Cu2Fe3TiP6O24 [P1, triclinic] was studied in r²SCAN+U, where its theoretical band-gap energy equals 0.00 eV.
Sn3Te4 [R-3m, rhombohedral] was studied in HSE06, where its theoretical band-gap energy equals 0.00 eV.
Within HSE06, ReLiNaCl6 [P-31c, trigonal] is found to have a theoretical band-gap energy of 3.04 eV.
Within HSE06, RbSrRhO3 [C2/m] is found to have a theoretical band-gap energy of 0.00 eV.
GaNb2F11 [Ibam] was studied in HSE06, where its theoretical band-gap energy equals 3.75 eV.
CuGeSiP3 [Cm, monoclinic] was studied in HSE06, where its theoretical band-gap energy equals 0.38 eV.
MgZn3O4 [Cm] was studied in HSE06, where its theoretical band-gap energy equals 3.08 eV. In the lab, MgZn3O4 (alloy, P63mc) shows a band gap of 3.83 eV (film, optical absorption).
Within HSE06, C5H6AgNO3 [P21/c, monoclinic] is found to have a theoretical band-gap energy of 4.86 eV.
Within HSE06, C7H9NO2 [P-1, triclinic] is found to have a theoretical band-gap energy of 4.77 eV.
Within r²SCAN+rVV10, Bi2InNa3 [P21/c, monoclinic] is found to have a theoretical band-gap energy of 0.00 eV.
Within HSE06, W3SnCs2O12 [C2, monoclinic] is found to have a theoretical band-gap energy of 4.41 eV.
Within r²SCAN, CdPd2Sm2 [P4/mbm, tetragonal] (remark: 4f levels left out) is found to have a theoretical band-gap energy of 0.00 eV.
Sn2Rh2Ba [P4/nmm, tetragonal] was studied in HSE06, where its theoretical band-gap energy equals 0.00 eV.
Within HSE06, K2SeCl8 [C2/m] is found to have a theoretical band-gap energy of 2.80 eV.
RhNaK2F6 [Fm-3m, cubic] was studied in HSE06, where its theoretical band-gap energy equals 4.54 eV.
Ca2NCl [R-3m, rhombohedral] was studied in HSE06, where its theoretical band-gap energy equals 3.51 eV.